Simulation summary

## tetragonal dimolybdenum boride, (100)-plane biaxial strain: -3%
r²SCAN results
atomic volume: 12 Å^3/atom
lab value: unstrained Mo2B (I4/mcm): volume 12.15 Å³/atom (diffraction)

## YCuF₆ (R-3)
LDA+U+SOC results
net spin moment: 0.2 μB per atom